Simulation summary

Ga2V3N in P4132, cubic was studied in DFT (PBEsol), where its volume equals 11.6 Å³ per atom.

Mg3ZnS3Se in Pmm2 was studied in WC, where its volume equals 22.8 Å³ per atom.

Within DFT (LDA), Cs2O in R-3m (remark: doubtful: it relaxed to a cell whose proportions differ from the given one's by over 8%) is found to have a volume of 29.6 Å³ per atom. When Cs2O (R-3m) is measured, the volume is 33.10 Å³/atom (diffraction).

ZnCd2Se3 in I4/mmm, tetragonal was studied in rev-vdW-DF2, where its volume equals 21.9 Å³ per atom.